r²SCAN+D3(BJ) gives KGeO6I (P312) a mean electron effective mass of 0.63 electron masses.

MS-B86bl gives Sb2GaN2As (P3m1) a calculated smallest direct gap of 0.586 eV.

mBEEF gives Pd3In (Pm-3m) a density of states within about 0.2 eV of the Fermi level of 0.783 states/eV per atom and a mean Fermi velocity of 3.690 10⁵ m/s.

PET-OMAD-S (machine-learned potential) gives ScPt2Zn (P4/mmm) (remark: without LO-TO splitting) a highest zone-center phonon frequency of 290 cm⁻¹.

PBEsol gives TiRuO3 (R-3) a shear modulus (Hill average) of 76.57 GPa, a Young's modulus (Hill average) of 208.2 GPa, an elastic constant C11 of 366.5 GPa, an elastic constant C12 of 221.2 GPa and an elastic constant C13 of 206.6 GPa.

r2SCAN predicts that HfAuMg2 (F-43m) (remark: without LO-TO splitting) has a highest zone-center phonon frequency of 292 cm⁻¹.

TM predicts that cadmium germanium nitride (I-4m2) has a density of states within about 0.2 eV of the Fermi level of 0.098 states/eV per atom.

optPBE-vdW gives CsNaMg2As2 (P4mm) a calculated band gap of 0.68 eV.

PBEsol gives Cu2Al3 (P-3m1) a density of states within about 0.4 eV of the Fermi level of 0.257 states/eV per atom and a highest zone-centre vibration of the computed cell of 356.9 cm⁻¹.

LDA gives PdNiSi (P4/nmm) a formation energy of -0.74 eV per atom.

HSE06 predicts that In3P2As (C222) has a calculated band gap of 1.01 eV.

PBEsol gives AlGaAsSb (Cc) (remark: doubtful) a static dielectric constant of 15.1.

PET-OMat-S (machine-learned potential) gives Ru2PtAl3 (P4/mmm) a volume of 13.8 Å³ per atom.

PBEsol predicts that ZrHfNbN3 (P3m1) ((0001) in-plane biaxial strain of -0.75%) (remark: without LO-TO splitting) has a highest zone-center phonon frequency of 551 cm⁻¹.

r2SCAN gives Hf5TiS6 (P-62m) (+2% biaxial strain in the (0001) plane) a strain normal to the (0001) plane of -1.246 %.

MACE-MPA-0 (machine-learned potential) gives MgRh5 (P-62m) ((0001) in-plane biaxial strain of +1%) (remark: without LO-TO splitting) a highest zone-center phonon frequency of 275 cm⁻¹.

DSH gives Ga5Al3As8 (P3m1) a calculated band gap of 1.90 eV.

r2SCAN predicts that tetragonal germanium dioxide (+1% strain applied along the [110] axis) (remark: without LO-TO splitting) has a highest zone-center phonon frequency of 845 cm⁻¹. Experimentally, unstrained GeO2 (rutile, P42/mnm) has a highest zone-centre phonon of 870 cm⁻¹ (B2g Raman).

rVV10 gives Sn3Se2 (I4/mmm) a volume of 29.4 Å³ per atom.

PET-OMAD-S (machine-learned potential) predicts that Ba4MgSe5 (R-3m) has a lowest optical phonon at the zone centre (negative if imaginary) of 38.85 cm⁻¹.

PBEsol predicts that zirconium(IV) nitride (R-3m) ((0001) in-plane biaxial strain of -1.6%) has a volume of 11.8 Å³ per atom. Experimentally, unstrained Zr3N4 (I-43d) has a volume of 10.94 Å³/atom (diffraction).

r2SCAN predicts that Cu2ZnGeTe2Se2 (P1) has a formation energy of -0.32 eV per atom.

HSE06 gives RuAg (P3m1) (constrained to the RuIr lattice) a density of states within about 0.2 eV of the Fermi level of 0.643 states/eV per atom.

PBEsol predicts that RbK2InCl4 (P2/m) has a bulk modulus of 19 GPa.

PBEsol predicts that TaV2C3 (P4/nmm) (constrained to the TaNb2C3 lattice) has a density of states within about 0.4 eV of the Fermi level of 0.627 states/eV per atom.

PBEsol gives K3AlP2 (Ibam) a transverse speed of sound in a polycrystal of 2.585 km/s and an elastic Debye temperature of 280.2 K.

PBEsol predicts that Ca3In2Ge (Cmmm) has a shear modulus (Hill average) of 24.32 GPa, a Young's modulus (Hill average) of 60.92 GPa, a Drude plasma energy (mean over directions) of 3.854 eV, a resistivity times mean free path, ρλ (mean over directions) of 26.56 10⁻¹⁶ Ω m², a Poisson's ratio (Hill average) of 0.252 and a longitudinal speed of sound in a polycrystal of 4.023 km/s.

PBEsol gives Zr2Ta5NbO12 (P1) (remark: doubtful) a mean electron effective mass of 2.14 electron masses.

PBEsol gives RuAl7 (P2/m) a bulk modulus of 109 GPa.

r2SCAN predicts that ScZrSnC (P-6m2) has a resistivity at 300 K of 22.2 μΩ cm.

HISS gives Ni3Au3Ag2 (Fmm2) (remark: doubtful: the cell isn't fully relaxed) a net magnetic moment of 0.25 μB per atom.

r2SCAN predicts that PdNiCl6 (R-3) (remark: not the ground state) has a mean electron effective mass of 2.04 electron masses.